r²SCAN run on Na2W2O7 [Cmce] finished: shear modulus μ = 29 GPa, Young's modulus of elasticity = 73 GPa
r²SCAN run on tetragonal Ge3RhSr [I4mm] finished: shear modulus μ = 41 GPa, Young's modulus of elasticity = 106 GPa
r²SCAN run on rhombohedral Hf15N32Sc16W [R-3m] finished: shear modulus μ = 183 GPa, Young's modulus of elasticity = 441 GPa
r²SCAN run on C49-titanium disilicide finished: shear modulus μ = 115 GPa, Young's modulus of elasticity = 270 GPa; vs experimental value: TiSi2 (C49, Cmcm): Young's modulus = 142 GPa (film, wafer curvature); TiSi2 (Fddd): shear modulus = 116.9 GPa (single crystal, Hill average of Nakamura's measured elastic constants)
r²SCAN+rVV10 run on rhombohedral Al2MgS2SeTe [R3m] finished: shear modulus μ = 20 GPa, Young's modulus of elasticity = 51 GPa
r²SCAN+rVV10 run on tetragonal Be2HgTe4Zn [I-4] finished: shear modulus μ = 28 GPa, Young's modulus of elasticity = 72 GPa
r²SCAN run on AlB2-type NbB2 [P6/mmm] finished: shear modulus μ = 212 GPa, Young's modulus of elasticity = 514 GPa; vs experimental value: Young's modulus = 630 GPa
r²SCAN run on ZnBe3Te4 [P-43m] finished: shear modulus μ = 37 GPa, Young's modulus of elasticity = 90 GPa
r²SCAN+rVV10 run on rhombohedral GdO (gadolinium(II) oxide) [R-3m] finished: shear modulus μ = 51 GPa, Young's modulus of elasticity = 132 GPa
r²SCAN+rVV10 run on tetragonal Hf2O3S [P4/nmm] finished: shear modulus μ = 113 GPa, Young's modulus of elasticity = 291 GPa
r²SCAN run on MoIr2 [P21/m] finished: shear modulus μ = 208 GPa, Young's modulus of elasticity = 522 GPa
r²SCAN+rVV10 run on hexagonal CuRbTe [P63/mmc] finished: shear modulus μ = 21 GPa, Young's modulus of elasticity = 53 GPa
r²SCAN run on trigonal AlC2Hf3 [P-3m1] finished: shear modulus μ = 132 GPa, Young's modulus of elasticity = 315 GPa
r²SCAN run on YNi4In [F-43m] finished: shear modulus μ = 58 GPa, Young's modulus of elasticity = 154 GPa
r²SCAN run on tetragonal Cr5MgS8 [I-4m2] finished: shear modulus μ = 34 GPa, Young's modulus of elasticity = 90 GPa
r²SCAN run on trigonal Ag4S6SiTi [P3] finished: shear modulus μ = 23 GPa, Young's modulus of elasticity = 63 GPa
r²SCAN run on orthorhombic AlAsO4 (aluminum orthoarsenate) [C2221] finished: shear modulus μ = 25 GPa, Young's modulus of elasticity = 49 GPa
r²SCAN+rVV10 run on monoclinic Th(CO3)(OH)2 [P21] finished: shear modulus μ = 37 GPa, Young's modulus of elasticity = 94 GPa
r²SCAN run on YGaS2 [R-3m] finished: shear modulus μ = 29 GPa, Young's modulus of elasticity = 71 GPa
r²SCAN run on MnP-type IrSi [Pnma] finished: shear modulus μ = 95 GPa, Young's modulus of elasticity = 251 GPa
r²SCAN run on Ca9CdO10 [Cmmm] finished: shear modulus μ = 79 GPa, Young's modulus of elasticity = 195 GPa
r²SCAN run on tetragonal CuI2Li [I-42d] finished: shear modulus μ = 9 GPa, Young's modulus of elasticity = 24 GPa
r²SCAN+rVV10 run on monoclinic AlSbTe2Zn2 [Cc] finished: shear modulus μ = 27 GPa, Young's modulus of elasticity = 69 GPa
r²SCAN+U run on CrSiO3 [Pnma] finished: shear modulus μ = 68 GPa, Young's modulus of elasticity = 178 GPa
r²SCAN+rVV10 run on monoclinic As2Ca15Mg6S12Sb4 [C2/m] finished: shear modulus μ = 31 GPa, Young's modulus of elasticity = 77 GPa
r²SCAN run on orthorhombic CuNiSb2 [Pnnm] finished: shear modulus μ = 43 GPa, Young's modulus of elasticity = 113 GPa
r²SCAN run on orthorhombic VMoO5 (vanadyl molybdate) [Pnma] finished: shear modulus μ = 39 GPa, Young's modulus of elasticity = 100 GPa
r²SCAN run on cubic ClCuS4Zn4 [P213] finished: shear modulus μ = 25 GPa, Young's modulus of elasticity = 68 GPa
r²SCAN+rVV10 run on tetragonal CsO4RbSc2 [P4mm] finished: shear modulus μ = 28 GPa, Young's modulus of elasticity = 72 GPa
r²SCAN run on triclinic Fe3Ga2Mn4 [P-1] finished: shear modulus μ = 44 GPa, Young's modulus of elasticity = 116 GPa
r²SCAN run on tetragonal GaN2Nd [I-42d] finished: shear modulus μ = 49 GPa, Young's modulus of elasticity = 131 GPa
r²SCAN run on rhombohedral In2KLa2N3Y2 [R-3m] finished: shear modulus μ = 27 GPa, Young's modulus of elasticity = 71 GPa